Calculated properties

compound  space group  method  remark  Pugh's ratio B/G  longitudinal wave speed c<sub>L</sub> [km/s]  transverse sound velocity [km/s]  mean sound velocity v<sub>m</sub> [km/s]  Debye temperature T<sub>D</sub> [K]  theoretical minimum κ<sub>L</sub> [W/(m K)]  expt.
HfMn2  P63/mmc  r2SCAN meta-GGA  metallic, and in good metals electrons carry most of the heat  1.02  4.61  3.00  3.29  390  0.94  -
TiMn<sub>2</sub>Te<sub>4</sub>  #12  r2SCAN meta-GGA  metallic, and in good metals electrons carry most of the heat  2.02  3.70  2.02  2.25  226  0.49  -
In<sub>9</sub>Sc<sub>2</sub>Ca  #123  r2SCAN meta-GGA  metallic, and in good metals electrons carry most of the heat  2.19  3.59  1.91  2.14  222  0.50  -
Hf2Fe2RhIrAl2  P-4m2  r2SCAN meta-GGA  -  1.67  5.63  3.25  3.61  441  1.1  -
SnTiO<sub>4</sub>  #8  r2SCAN meta-GGA  -  2.00  7.65  4.19  4.68  620  1.8  -
SrTiPd2  P4/mmm  r2SCAN meta-GGA  metallic, and in good metals electrons carry most of the heat  2.69  4.20  2.10  2.35  258  0.63  -
Y3PdCu2Al3  P-62m  r2SCAN meta-GGA  metallic, and in good metals electrons carry most of the heat  3.10  4.84  2.30  2.58  286  0.73  -
EuKP<sub>4</sub>O<sub>12</sub>  #4  r2SCAN meta-GGA  -  1.36  5.35  3.26  3.60  450  1.2  -
MnCoMgO<sub>4</sub>  #10  r²SCAN+U  -  1.74  7.34  4.19  4.66  634  1.8  -
Cu<sub>3</sub>ZnO<sub>6</sub>H<sub>6</sub>Cl<sub>2</sub>  #164  r²SCAN+rVV10  -  2.02  4.87  2.66  2.97  402  1.2  -
Ti<sub>2</sub>YSi<sub>2</sub>  #139  r2SCAN meta-GGA  metallic, and in good metals electrons carry most of the heat  1.60  6.89  4.02  4.46  502  1.2  -
ZnPd<sub>6</sub>Mg  #123  r2SCAN meta-GGA  metallic, and in good metals electrons carry most of the heat  4.05  4.51  1.95  2.20  266  0.77  -
TiV7  R-3m  r2SCAN meta-GGA  metallic, and in good metals electrons carry most of the heat  3.27  5.40  2.52  2.84  350  1.0  -
In<sub>2</sub>Pt<sub>3</sub>Pd<sub>2</sub>  #12  r2SCAN meta-GGA  metallic, and in good metals electrons carry most of the heat  4.85  3.91  1.57  1.78  208  0.61  -
CrO<sub>2</sub>F<sub>4</sub>  #2  r²SCAN+rVV10  -  2.11  3.35  1.81  2.02  255  0.70  -
CoSb<sub>2</sub>O<sub>4</sub>  #84  r²SCAN+U  -  3.03  3.87  1.85  2.08  249  0.68  -
VMgBaF<sub>6</sub>  #163  r²SCAN+U  -  2.98  4.98  2.40  2.70  321  0.87  -
VIrSe<sub>4</sub>  #8  r²SCAN+rVV10  -  1.94  3.17  1.75  1.95  212  0.49  -
Cu<sub>2</sub>BiLaO<sub>2</sub>S<sub>2</sub>  #99  r2SCAN meta-GGA  -  2.43  4.36  2.25  2.52  294  0.76  -
ZrSc<sub>3</sub>  #44  r2SCAN meta-GGA  metallic, and in good metals electrons carry most of the heat  1.69  5.49  3.16  3.51  361  0.78  -
C<sub>3</sub>H<sub>10</sub>N<sub>9</sub>NaO<sub>5</sub>  #7  r²SCAN+rVV10  -  2.38  4.83  2.50  2.80  399  1.3  -
KAs2  C2/m  r²SCAN+rVV10  -  1.90  3.53  1.96  2.19  213  0.45  -
TiZrCSe  #164  r2SCAN meta-GGA  metallic, and in good metals electrons carry most of the heat  1.38  7.08  4.30  4.75  574  1.4  -
AuTe2I  Pmma  r²SCAN+rVV10  metallic, and in good metals electrons carry most of the heat  2.60  2.76  1.39  1.56  148  0.31  Debye temperature = 140 K (calorimetric, heat capacity from 0.7 to 100 K)
Zn<sub>2</sub>Nb<sub>3</sub>Ti<sub>2</sub>  #12  r2SCAN meta-GGA  metallic, and in good metals electrons carry most of the heat  2.99  5.14  2.47  2.78  324  0.86  -
SrBaSi<sub>4</sub>O<sub>4</sub>N<sub>4</sub>  #1  r2SCAN meta-GGA  -  1.93  6.51  3.60  4.01  503  1.4  -
CdTiO3  Pnma  r2SCAN meta-GGA  -  2.15  7.37  3.95  4.41  591  1.7  longitudinal speed of sound = 7.22 km/s (perovskite structure, polycrystal, bulk density 6.331 g/cm3), transverse speed of sound = 3.94 km/s (perovskite structure, polycrystal, bulk density 6.11 g/cm3)
Ga<sub>9</sub>Pd<sub>2</sub>Mg<sub>3</sub>  #71  r2SCAN meta-GGA  metallic, and in good metals electrons carry most of the heat  2.44  4.49  2.31  2.59  299  0.77  -
AuSc<sub>2</sub>Si  #38  r2SCAN meta-GGA  metallic, and in good metals electrons carry most of the heat  1.87  5.17  2.89  3.21  355  0.84  -
NaCl-type terbium monosulfide  -  r2SCAN meta-GGA  metallic, and in good metals electrons carry most of the heat  2.17  4.75  2.54  2.83  305  0.71  -
ZnMg<sub>3</sub>O<sub>4</sub>  #215  r2SCAN meta-GGA  -  2.71  7.42  3.69  4.14  541  1.6  -
Sr<sub>2</sub>Nb<sub>2</sub>O<sub>7</sub> (strontium pyroniobate)  #63  r2SCAN meta-GGA  -  1.91  6.61  3.67  4.08  505  1.3  -